Computed values

tetragonal ZrCdO₂Br₂ [No. 99], at the lattice parameters of PbZrO₂Br₂ by PBE+D3(BJ) => mean distance to the nearest neighbour 2.466 Å, mean distance from the Cd site to its 4 nearest neighbours 2.403 Å
orthorhombic tridymite (silicon dioxide) [No. 20] by DFT (PBE) => formation energy -2.81 eV/atom [observed: SiO2 (α): formation enthalpy -910.86 kJ/mol, or -3.1468 eV/atom (298 K)]
zinc-blende indium(III) phosphide [No. 216], (001) plane strained biaxially by +3% by CHGNet 0.3.0 (machine-learned potential) => energy relative to the unstrained cell 4.306 meV/atom, mean in-plane stress, positive in tension 0.805 GPa
hexagonal Sn₂V [No. 181] by DFT (PBE) => magnetic moment 0.18 μB/atom
rhombohedral NiCdO₂ [No. 166], (0001) plane strained biaxially by +2.4% by LDA (VWN)+U => magnetic moment 0.00 μB/atom
SnSi3 [Fmm2], -0.75% biaxial strain in the (010) plane by DFT (PBE) => lowest optical phonon at the zone centre (negative if imaginary) 93.05 cm⁻¹
rhombohedral FeScLa₂O₆ [No. 148], under 10 GPa by r2SCAN meta-GGA (remark: doubtful: the run may have ended in a false, metastable or unconverged electronic or spin state) => largest spin moment on one atom 0.926 μB
hexagonal SiC (silicon carbide) [No. 194], uniaxial [11-20] strain of +1% by DFT (PBE) => volume 8.6 Å³/atom [observed: unstrained SiC (R3m): volume 10.33 Å³/atom (diffraction)]
Mo3ReS8 [Imm2], +3.6% shear strain between [001] and [010] by GFN1-xTB (tight binding) => density of states within about 0.4 eV of the Fermi level 0.240 states/eV per atom
orthorhombic WLa₂O₆ [No. 19], uniaxial [010] strain of +2% by PBE0@PBE => calculated smallest direct gap 5.912 eV
W6PtAl [Pm-3] by LAK (remark: doubtful: it includes the strain energy of another functional's geometry) => formation energy 0.00 eV/atom
trigonal Al₂Ga₃InN₆ [No. 156] by GW (G₀W₀@PBE) => calculated smallest direct gap 1.866 eV
tetragonal TaZrC₂ [No. 123] by DFT (PBEsol) => density 10.49 g/cm³, mean distance to the nearest neighbour 2.264 Å
monoclinic ordered TaMoS₂.₅Te₁.₅ [No. 8] by DFT-LDA (remark: doubtful) => density of states within about 0.4 eV of the Fermi level 0.456 states/eV per atom
tetragonal CrMgK₂F₆ [No. 139], under 5 GPa by B3LYP => largest spin moment on one atom 3.728 μB
AlBP2 [C2/m] by rVV10 => density 2.576 g/cm³, mean distance to the nearest neighbour 2.032 Å, lattice constant a 11.96 Å, lattice constant b 3.483 Å, lattice constant c 6.252 Å, β of the conventional cell 99.22 °
orthorhombic ordered Mg₀.₂₅Zn₀.₇₅O [No. 25], (001) plane strained biaxially by -1% by PET-OMat-S (machine-learned potential) => lowest optical phonon at the zone centre (negative if imaginary) 92.71 cm⁻¹
LaTiFe4Si4 [C2/m] by DFT (PBE) => magnetic moment 0.05 μB/atom
rutile stannic oxide, (001) plane strained biaxially by +0.8% by rigid-ion Morse (force field) => volume 12.1 Å³/atom [observed: unstrained SnO2 (P42/mnm): volume 11.92 Å³/atom (diffraction)]
rhombohedral B₄AlNP₄ [No. 160] by DFT (PBEsol) => formation energy -0.59 eV/atom
FeC2N2S2 [P-1], -0.8% biaxial strain in the (001) plane by rVV10 => lattice constant a 3.635 Å, lattice constant b 5.390 Å, lattice constant c 5.901 Å, density 2.637 g/cm³, mean distance to the nearest neighbour 1.415 Å, shortest distance from C to its first shell of neighbours 1.175 Å
B2 ErZn [Pm-3m], -2% uniaxial strain along [110] by PET-OMat-S (machine-learned potential) => volume 21.9 Å³/atom
hexagonal TiCo₆SiGe₅ [No. 183], uniaxial [0001] strain of -0.75% by DFT (PBE) => magnetic moment 0.02 μB/atom
tetragonal AlTlAs₂ [No. 123] by PBE+D3(BJ) => density of states within about 0.2 eV of the Fermi level 0.391 states/eV per atom
orthorhombic ordered Si₀.₅Ge₀.₅ [No. 25] by DFT (PBEsol) => transverse speed of sound in a polycrystal 3.775 km/s, elastic Debye temperature 447.7 K
orthorhombic ScGeSbTe₄ [No. 66] by SevenNet-0 (machine-learned potential) => volume 31.0 Å³/atom
hexagonal tungsten disilicide [No. 181] by r2SCAN meta-GGA => volume 13.3 Å³/atom [observed: WSi2 (I4/mmm): volume 13.48 Å³/atom (diffraction)]
monoclinic SnSi₂O₆ [No. 5] by AM05 => volume 13.6 Å³/atom
orthorhombic NiCo₃Si₈ [No. 65], (001) plane strained biaxially by -4.5% by RPBE => density of states within about 0.4 eV of the Fermi level 0.252 states/eV per atom
inverse spinel ferroferric oxide by WC => magnetic moment 0.57 μB/atom [observed: saturation moment per atom 0.586 μB (approximate)]
cubic K₂SnCl₆ (potassium hexachlorostannate(IV)) [No. 225] by DFT-LDA => calculated band gap 2.06 eV
Ba6AgIn [P-6m2], at 1 GPa by RPBE => density of states within about 0.2 eV of the Fermi level 1.273 states/eV per atom